DFT results

DFT-LDA run on HP1-SiS2 finished: calculated band gap E_g = 2.99 eV
GGA-PBEsol run on V4CrCo3 in P4/mmm finished: E_f = -0.10 eV atom⁻¹
MS1 run on TaWMo4CuIr in Pmm2, biaxially strained by +3% in the (010) plane (remark: doubtful: the average over energy may be far from the value at the Fermi level itself, and can even change the other way) finished: average DOS within approximately ±0.2 eV of the Fermi level = 1.113 states/eV per atom
GGA-PBEsol run on GeSi8C in R3m, uniaxial strain ε = -4.5% along [11-20] finished: average DOS within approximately ±0.2 eV of the Fermi level = 0.117 states/eV per atom, E_strain = 16.46 meV atom⁻¹, tension-positive uniaxial stress = -6.422 GPa
HISS run on Ca2SnPbAsP in P4mm, biaxially strained by +3% in the (001) plane finished: calculated band gap E_g = 0.00 eV
GGA-PBEsol run on anti-CdI2-type Ta2C finished: bulk modulus B = 273 GPa
vdW-DF run on Bi3Se3O2 in I4/mmm (remark: doubtful: it includes the strain energy of another functional's geometry) finished: E_f = -0.65 eV atom⁻¹
rev-vdW-DF2 run on PtTiNb2S8 in P3m1, at 4.5 GPa finished: average DOS within approximately ±0.4 eV of the Fermi level = 0.387 states/eV per atom
HSE06 hybrid DFT run on PtIrNi in P3m1, in the PtCoNi lattice finished: calculated band gap E_g = 0.00 eV
r2SCAN meta-GGA run on FePtBi6 in C2/m finished: density = 11.10 g/cc, mean nearest-neighbour (NN) spacing = 2.660 Å, a-axis length = 13.65 Å, b = 9.639 Å, c = 9.659 Å, β (conventional cell) = 134.9 degrees
GLLB-SC run on NaTaI6 in C2/m, biaxially strained by -1% in the (010) plane finished: calculated band gap E_g = 1.83 eV
r2SCAN+D3(BJ) run on C2H6Hg2O6S2 in C2/c (remark: doubtful) finished: harmonic mean of the directional hole effective masses = 1.214 m_e
MACE-MPA-0 (machine-learned potential) run on antiperovskite Ba3SnO in Pm-3m, uniaxial strain ε = -1.5% along [001] finished: frequency of the lowest Γ-point optical mode (negative values denote imaginary frequencies) = 42.28 1/cm
HISS run on ordered Cs0.5Rb0.5MgSb0.75As0.25 in I4mm (remark: without LO-TO splitting) finished: highest phonon wavenumber at q = 0 (without LO–TO splitting) = 283 1/cm
PET-MAD-S 1.6 (machine-learned potential) run on ordered Ta0.5Nb0.5W0.5Mo0.5 in Imm2 finished: modulus of rigidity (Hill average) = 65.77 GPa, Young's modulus (Voigt–Reuss–Hill average) = 174.3 GPa, frequency of the highest optical mode at Γ in the computed cell = 222.8 1/cm, relative energy E_rel (reference: P4mm ordering) = 0.033 meV atom⁻¹, Poisson's ratio (Voigt–Reuss–Hill average) = 0.325, longitudinal sound speed in the polycrystalline material = 4.313 km s⁻¹; vs lab value: Ta0.5Nb0.5W0.5Mo0.5 (alloy, Im-3m): Young's modulus = 220 GPa (296 K, static compression test)
GGA-PBEsol run on Nb6C5N in P-31m finished: E_f = -0.70 eV atom⁻¹
GGA-PBEsol run on Fe2ZrSn2 in I4/mmm finished: calculated band gap E_g = 0.00 eV
GGA-PBEsol run on PbHg5Se6 in C2/m finished: bulk modulus B = 65 GPa
HSE06 hybrid DFT run on Ca4SbSe2Cl in I4/mmm, on the lattice of Ca4AsSe2Cl finished: calculated band gap E_g = 1.87 eV
r2SCAN meta-GGA run on MgMn3Se2Te2 in P3m1 finished: density = 4.269 g/cc, mean nearest-neighbour (NN) spacing = 2.632 Å, a-axis length = 4.374 Å, c = 14.14 Å, average distance from the Mn site to its 4 nearest neighbors = 2.646 Å
Stillinger-Weber (force field) run on Cd2Hg4Se3Te3 in P3m1 finished: atomic volume = 30.8 Å³ per atom
r2SCAN+SOC run on Cu3Au-type HfIr3 finished: average DOS within approximately ±0.2 eV of the Fermi level = 0.664 states/eV per atom
r2SCAN meta-GGA run on CaYLi2Pb2 in P-3m1 finished: atomic volume = 25.0 Å³ per atom
GGA-PBEsol run on FePtPdNi in Pmm2, biaxially strained by -3.6% in the (100) plane finished: magnetic moment = 1.16 Bohr magnetons per atom
r2SCAN meta-GGA run on Ti2I5Br in Cm (remark: doubtful) finished: electron effective mass = 2.13 m_e
PET-OMAD-S (machine-learned potential) run on InGa3N3As in R3m (remark: without LO-TO splitting) finished: highest phonon wavenumber at q = 0 (without LO–TO splitting) = 665 1/cm
HSE06+D3 run on SnPt2S4Se2 in P3m1, +1.5% biaxial strain in the (0001) plane, other dimensions held finished: calculated band gap E_g = 1.16 eV
MACE-MPA-0 (machine-learned potential) run on Ge3Si8C in P3m1 finished: bulk modulus B = 82 GPa
rVV10 run on CI3F in Pnma, at 6 GPa (remark: doubtful) finished: harmonic mean of the directional hole effective masses = 0.794 m_e
vdW-DF-C09 run on Ba2GaSbO6 in Fm-3m finished: E_f = -2.52 eV atom⁻¹
rev-vdW-DF2 run on Cu2CrSe4 in C2 finished: magnetic moment = 0.02 Bohr magnetons per atom
SevenNet-l3i5 (machine-learned potential) run on MoRu6Co3 in P3m1, biaxially strained by +1% in the (10-10) plane finished: E_strain = 2.663 meV atom⁻¹, average in-plane stress (tensile positive) = 3.167 GPa